| Compound | Symmetry | Case | Theory | Remark | Result | experiment |
|---|---|---|---|---|---|---|
| tetragonal NaLiH₂ | P4/mmm, #123 | - | DFT (PBEsol) | - | cell length a 3.155 Å; c 4.449 Å; crystallographic density D_x 1.198 g/cc; average nearest-neighbor distance ⟨d_NN⟩ 2.224 Å; distance from hydrogen to the closest atom in its first coordination shell 2.224 Å; longest H–neighbour distance in the first coordination sphere 2.231 Å | - |
| AuBr | - | ultrathin sheet, biaxially strained in plane by +1% | SevenNet-l3i5 (machine-learned potential) | doubtful: it relaxed to a cell whose proportions differ from the given one's by over 8% | elastic strain energy 0.480 meV per atom; average in-plane stress σ_2D (+ tensile, − compressive) 0.151 N/m | - |
| triclinic KFeGe₃O₈ | P-1, #2 | - | r2SCAN meta-GGA | - | largest single-site spin moment (m_max) 4.070 Bohr magnetons | - |
| orthorhombic Pb₂ZrSnO₆ | Pmm2, #25 | (001) in-plane biaxial strain of -1% | DFT (PBE) | - | atomic volume 14.4 Å3/atom | - |
| monoclinic WSTe | Pm, #6 | (001) in-plane biaxial strain of +2% | PBE0@PBE | - | theoretical band gap 1.28 eV | - |
| t-Se | - | (0001) in-plane biaxial strain of +1% | r2SCAN+D3(BJ) | - | atomic volume 27.0 Å3/atom | unstrained Se (P3121): volume = 26.10 Å³/atom (diffraction) |
| cubic Ni | Im-3m, #229 | - | r2SCAN meta-GGA | - | atomic volume 10.6 Å3/atom | Ni (Fm-3m): volume = 10.94 Å³/atom (293 K, diffraction) |
| hexagonal Cu₂SeTe | P-6m2, #187 | -1.6% uniaxial strain parallel to [0001] | DFT (PBEsol) | without LO-TO splitting | top zone-centre optical mode 203 cm⁻¹ | - |
| orthorhombic SrTiO₃ | Amm2, #38 | at 1.5 GPa | DFT (PBEsol) | without LO-TO splitting | top zone-centre optical mode 545 cm⁻¹ | SrTiO3 (cubic perovskite, Pm-3m) at ambient pressure: highest zone-centre phonon = 546 cm⁻¹ (earlier experimental reports) |
| anatase TiO₂ | - | (001) in-plane biaxial strain of +2% | DFT (PBEsol) | - | theoretical band gap 1.90 eV | unstrained TiO2 (anatase, I41/amd): band gap = 3.2 eV (bulk value) |
| defect chalcopyrite ZnIn₂Se₄ | - | (001) biaxial strain, ε_∥ = +2%, ε_⊥ = 0 | HSE06+D3(BJ) | - | theoretical direct gap E_g,dir 1.933 eV | unstrained ZnIn2Se4 (thiogallate, I-4): smallest direct gap = 1.82 eV (300 K, optical) |
| InSe | - | ultrathin sheet, +4% uniaxial strain along the shortest lattice vector, other dimensions fixed | HSE06 hybrid DFT | - | theoretical band gap 2.15 eV | - |